Simulation summary

Compound; Space group; System; Theory; Remark; Result; measured
BaCaZr2O6; Cmmm; -; HSE06@PBE; -; calculated band gap Eg 4.97 eV; -
InAlSb2; Cm; -1% uniaxial strain along [001]; PBEsol; -; "lattice parameter a 16.68 Å; b lattice parameter 4.483 Å; unit-cell parameter c 10.56 Å; density 5.047 g cm⁻³; avg. NN distance rNN 2.702 Å; shortest Sb nearest-neighbour distance 2.646 Å"; -
AlB2-type yttrium diboride; -; -; PBEsol; -; "lattice parameter a 3.273 Å; unit-cell parameter c 3.822 Å; density 5.176 g cm⁻³; avg. NN distance rNN 2.156 Å"; a = 3.304, c = 3.846 Å (diffraction), density = 5.05 g/cm³ (AlB2 type, calculated from the unit cell)
trigonal CuBSe2; P3m1; -; PET-OMAD-S (machine-learned potential); -; cell volume per atom 17.1 Å^3/atom; -
rhombohedral LaPd2Si; R-3m; -; PBEsol; -; heat of formation -0.84 eV/atom; -
trigonal TiSi3C4; P3m1; uniaxial [11-20] strain of -4.5%, laterally clamped; GFN1-xTB (tight binding); -; average electron effective mass 1.41 m_e; -
tetragonal LuPtNiSi2; I4mm; -; LDA; -; cell volume per atom 15.2 Å^3/atom; -
wurtzite lanthanum nitride; -; -; r2SCAN; -; "density 5.793 g cm⁻³; avg. NN distance rNN 2.444 Å; lattice parameter a 4.157 Å; unit-cell parameter c 5.859 Å; mean distance d_avg of the 4 nearest atoms from the La site 2.449 Å"; LaN (cubic, Fm-3m): density = 6.73 g/cm³ (298 K)
rhombohedral CdZnGe2O6; R3; -; PBEsol; -; calculated direct band gap 2.075 eV; -
PbSnF2Cl2; P4mm; -; HSE06@PBE; -; calculated band gap Eg 3.53 eV; -
tetragonal Al2GaAs3; I-4m2; -; LDA; -; cell volume per atom 22.4 Å^3/atom; -
rock-salt niobium carbide; -; -; PBEsol; -; near-Fermi-level density of states (DOS, window half-width ≈ 0.2 eV) 0.359 states/eV per atom; -
orthorhombic Ga4As3Bi; Pmm2; -; PBEsol; -; cell volume per atom 24.7 Å^3/atom; -
orthorhombic ScBa2TaO6; Amm2; lattice fixed to that of ScPb2TaO6; PBEsol; doubtful; average electron effective mass 0.57 m_e; -
chromium germanium telluride; -; two-dimensional (2D) nanosheet, biaxial strain ε∥ = +1.2%; PBEsol; -; net magnetization 0.60 Bohr magnetons per atom; -
Ti5Al2C3 MAX phase; -; +3% isotropic strain within the (0001) plane; PET-MAD-S 1.6 (machine-learned potential); -; "strain energy per atom 24.79 meV per atom; average in-plane stress (tensile positive) 9.778 GPa"; -
tetragonal B3P2As; I-4m2; uniaxial strain ∥ [100]: -1%; LDA; -; cell volume per atom 11.9 Å^3/atom; -
tetragonal ordered Sc0.75Al0.25N; I4/mmm; -; PBE0; -; calculated band gap Eg 2.07 eV; -
CoPtMnNi; P4mm; -; PBEsol; -; net magnetization 1.23 Bohr magnetons per atom; -
tetragonal SmCa; P4/mmm; -; PET-OMat-S (machine-learned potential); -; "elastic tensor component C11 46.48 GPa; elastic tensor component C12 3.73 GPa; elastic tensor component C13 19.25 GPa; elastic tensor component C33 39.01 GPa; elastic tensor component C44 18.49 GPa"; -
hexagonal MgY2S4; P-6m2; lattice fixed to that of MgY2Se4; PBE; -; "minimum optical phonon frequency ω_min at the Γ point (imaginary modes negative) 57.57 cm⁻¹; average electronic part of the relative permittivity 4.667; zero-frequency electronic refractive index (directional average) 2.160; optical birefringence (extraordinary minus ordinary) 0.379"; -
sodium chloride; -; -; LDA; -; "average electronic part of the relative permittivity 2.679; zero-frequency electronic refractive index (directional average) 1.637; optical birefringence (extraordinary minus ordinary) 0.000"; electronic permittivity = 2.3 (NaCl type), refractive index = 1.544 (halite, cubic, at 589 nm)
orthorhombic PtMo3Te8; Pmm2; -; PBE; -; near-Fermi-level density of states (DOS, window half-width ≈ 0.4 eV) 0.389 states/eV per atom; -
MnP-type platinum silicide; -; -3.6% isotropic strain within the (001) plane; r2SCAN; -; "lattice parameter a 5.419 Å; b lattice parameter 3.484 Å; unit-cell parameter c 6.165 Å; density 12.74 g cm⁻³; avg. NN distance rNN 2.405 Å; shortest Pt nearest-neighbour distance 2.405 Å"; "PtSi (Pnma): a = 5.61, b = 3.6, c = 5.95 Å (powder, X-ray diffraction, on the paper's own axes); unstrained PtSi (Pnma): density = 12.4 g/cm³ (300 K)"
trigonal AlBN2; P-3m1; -; rev-vdW-DF2; -; cell volume per atom 12.4 Å^3/atom; -
cubic AuAl; Fd-3m; -; LDA; without LO-TO splitting; top zone-centre optical mode 221 cm⁻¹; -
orthorhombic MnCoPd2; Pmmm; uniaxial strain ∥ [001]: -0.5%; MACE-MPA-0 (machine-learned potential); -; "strain energy per atom 0.193 meV per atom; uniaxial stress σ (positive in tension) -0.869 GPa"; -
rhombohedral AlBNAs; R3m; -2.25% (10-10) biaxial strain, out-of-plane dimension fixed; PET-OMat-S (machine-learned potential); -; minimum optical phonon frequency ω_min at the Γ point (imaginary modes negative) 137.7 cm⁻¹; -
orthorhombic NbZr4N5; Immm; -; SevenNet-0 (machine-learned potential); -; cell volume per atom 12.1 Å^3/atom; -
CuAu-ordered Al0.5Ga0.5N; P-4m2; -; LDA; -; calculated band gap Eg 2.96 eV; -
Ag2NiSn; P4/nmm; -1.5% biaxial strain in the (001) plane; PET-OMAD-S (machine-learned potential); -; "strain energy per atom 1.232 meV per atom; average in-plane stress (tensile positive) -0.845 GPa"; -
trigonal ordered MgS0.5Se0.5; P3m1; -; PBE; -; "density 2.662 g cm⁻³; avg. NN distance rNN 2.498 Å; lattice parameter a 4.150 Å; unit-cell parameter c 6.679 Å; mean distance d_avg of the 4 nearest atoms from the Mg site 2.530 Å"; -